NaNpW2O8 [I-4] was studied in HSE06, where its calculated min. direct gap equals 2.47 eV. Within HSE06, CsErGeTe3 [#11] (remark: 4f levels left out) is found to have a calculated min. direct gap of 1.25 eV, a calculated Eg (with SOC) of 0.98 eV and a calculated direct gap Eg,dir with spin-orbit coupling included of 1.05 eV. CsDyZnS3 (cesium dysprosium zinc sulfide) [#63] was studied in HSE06 (remark: 4f levels left out), where its calculated min. direct gap equals 3.67 eV. Experiment gives it a band gap of 3.84 eV. AgZnF3 [R-3c] was studied in HSE06, where its calculated min. direct gap equals 3.96 eV, its calculated Eg (with SOC) equals 3.60 eV and its calculated direct gap Eg,dir with spin-orbit coupling included equals 3.78 eV. K2CeScSe4 [P2/m] was studied in r²SCAN+rVV10, where its calculated min. direct gap equals 0.51 eV. TiCl2 (titanium chloride) [#7] was studied in HSE06, where its calculated min. direct gap equals 1.91 eV. Within HSE06, half-Heusler VCoGe is found to have a calculated min. direct gap of 2.13 eV and a calculated Eg (with SOC) of 1.60 eV. Within HSE06, ZnVO(AsO4) [#62] is found to have a calculated min. direct gap of 3.36 eV. Within HSE06, MnTi(PO4)2 [#146] is found to have a calculated min. direct gap of 2.27 eV. Bi2SeCl2 [#12] was studied in HSE06, where its calculated min. direct gap equals 1.26 eV, its calculated Eg (with SOC) equals 0.05 eV and its calculated direct gap Eg,dir with spin-orbit coupling included equals 0.21 eV. Within r²SCAN+rVV10, C8H18Cd2Cl4N2O6 [#14] is found to have a calculated min. direct gap of 4.87 eV. Within r²SCAN+rVV10, C4H8N6 [P21/c] is found to have a calculated min. direct gap of 3.40 eV. Within HSE06, C26H26F2O2Ti [#5] is found to have a calculated min. direct gap of 3.83 eV and a calculated Eg (with SOC) of 3.75 eV. Cs2HgBr4 (cesium mercury bromide) [#62] was studied in HSE06, where its calculated min. direct gap equals 3.52 eV, its calculated Eg (with SOC) equals 3.43 eV and its calculated direct gap Eg,dir with spin-orbit coupling included equals 3.43 eV. Within HSE06, NaPuO2(CO3) [#194] is found to have a calculated min. direct gap of 4.59 eV. NpHf2Se6 (neptunium hafnium selenide) [#12] was studied in HSE06, where its calculated min. direct gap equals 1.74 eV. Cu(OH)Cl [#14] was studied in HSE06, where its calculated min. direct gap equals 3.33 eV. Within HSE06, Sn2SeS3 [#31] is found to have a calculated min. direct gap of 1.69 eV, a calculated Eg (with SOC) of 1.61 eV and a calculated direct gap Eg,dir with spin-orbit coupling included of 1.66 eV. Within HSE06, LiPdF4 (lithium palladium fluoride) [#14] is found to have a calculated min. direct gap of 2.89 eV. Sr3LaFe2O8 [Amm2] was studied in r²SCAN+U, where its calculated min. direct gap equals 0.50 eV. perovskite CaMnO3 [#62] was studied in GW (G0W0@r²SCAN), where its calculated min. direct gap equals 2.27 eV, its calculated Eg (with SOC) equals 2.27 eV, its quasiparticle weight at the valence band maximum equals 0.69 and its Z_CBM equals 0.69. Experimentally, it has a band gap of 1.55 eV (onset of optical conductivity) and an optical gap of 1.55 eV (at room temperature, from the onset of optical conductivity). Ag2HgSiTeS3 [Cm] was studied in HSE06, where its calculated min. direct gap equals 1.32 eV, its calculated Eg (with SOC) equals 1.09 eV and its calculated direct gap Eg,dir with spin-orbit coupling included equals 1.29 eV. Within HSE06, Rb2ZnPH [#11] is found to have a calculated min. direct gap of 2.69 eV and a calculated Eg (with SOC) of 2.54 eV. Within HSE06, SrSn4Te6 (strontium tin telluride) [#1] is found to have a calculated min. direct gap of 0.79 eV, a calculated Eg (with SOC) of 0.32 eV and a calculated direct gap Eg,dir with spin-orbit coupling included of 0.70 eV. Within HSE06, Li4Fe2SiO7 [#2] is found to have a calculated min. direct gap of 3.55 eV. Within HSE06, C14H9ClN2 [#4] is found to have a calculated min. direct gap of 3.36 eV and a calculated Eg (with SOC) of 3.27 eV. Within HSE06, Rb3Sr2NpO6 (rubidium strontium neptunium oxide) [#12] is found to have a calculated min. direct gap of 3.11 eV. Ag3Cl2F [#36] was studied in HSE06, where its calculated min. direct gap equals 2.24 eV and its calculated Eg (with SOC) equals 1.99 eV. CsAgP2O6 [#14] was studied in HSE06, where its calculated min. direct gap equals 4.77 eV and its calculated Eg (with SOC) equals 4.72 eV. Within HSE06, Rb2Sn2Ge2O7 [#164] is found to have a calculated min. direct gap of 4.10 eV, a calculated Eg (with SOC) of 3.48 eV and a calculated direct gap Eg,dir with spin-orbit coupling included of 4.10 eV. Nd3MnAlS7 (neodymium manganese aluminum sulfide) [#173] was studied in HSE06 (remark: 4f levels left out), where its calculated min. direct gap equals 2.99 eV. Within HSE06, Cs2Y2Te3Se [#156] is found to have a calculated min. direct gap of 2.64 eV, a calculated Eg (with SOC) of 1.55 eV and a calculated direct gap Eg,dir with spin-orbit coupling included of 2.32 eV.